First-principles data

According to r2SCAN+D4, Bi10Se3 [R-3m] has a mean atomic volume of 33.6 Å³ per atom.
At the HSE06 level, TlBa2Ga3Te2Se6 [P2/m] shows a calculated band gap of 1.39 eV.
At the r2SCAN level, Ti2ZrPb3O9(100) [Pmm2] shows a surface energy per unit area of 0.85 J/m^2.
According to G0W0 with the Wannier-Mott model (from r2SCAN), chalcopyrite ZnSiP2 (remark: with the binding by the Wannier-Mott model) has a calculated Eg^opt (G0W0+BSE) of 2.12 eV and a lowest G₀W₀-BSE excitation energy at Q = 0 of 2.12 eV. In experiments on it, the band gap is 2.1 eV (chalcopyrite).
At the optB86b-vdW level, Sr2Cs2S3 [R-3m] shows a mean atomic volume of 33.8 Å³ per atom.
At the r2SCAN level, InCl [Cmcm] shows a mean atomic volume of 29.5 Å³ per atom. Experimentally, InCl (P213) has a volume of 29.56 Å³/atom (diffraction).
At the r2SCAN+rVV10 level, the (0001) surface of KNbTe2 [P63/mmc] (remark: may be polar) shows a surface energy per unit area of 0.86 J/m^2.
According to r2SCAN, Y5Ge3 [P6_3/mcm] has a theoretical density of 5.46 g/cm³, a decomposition energy (negative if stable) of -41 meV/atom, an atomisation energy per atom of 4.96 eV atom⁻¹ and a DOS(EF) of 0.49 per eV per atom. In the lab, it shows a density of 5.4 g/cm³ (hexagonal).
According to r2SCAN, the (110) surface of HoPd2Ge [Pnma] has a surface energy per unit area of 1.30 J/m^2.
At the r2SCAN+rVV10 level, the (11-2) surface of Rb2CrSe3 [C2/m] shows a surface energy per unit area of 0.29 J/m^2.
At the HSE06 level, HfBe4O6 [I-42m] shows a calculated band gap of 4.27 eV.
At the r2SCAN level, TaAlO4 [P2/c] shows a bulk modulus K of 231 GPa.
At the r2SCAN level, Sc4As3Te [Cmmm] shows an E_f of -1.54 eV atom⁻¹.
According to r2SCAN, the (111) surface of WCrCo2B2 [Pmn21] has a surface energy per unit area of 3.30 J/m^2.
According to HSE06 (on a learned potential's structures, which DFT didn't relax again where its forces were small, with any size correction from that potential's own relaxations, and in HSE06's lattice), Y3BO6 [Pnma] (ion: Cu, by: interstitial, directions: 1) has a HSE06 diffusion barrier for interstitial copper along the most favourable path of 1.78 eV.
At the r2SCAN+rVV10 level, Ti4Sr3Cs2O11F2 [Fmm2] shows a mean atomic volume of 13.6 Å³ per atom.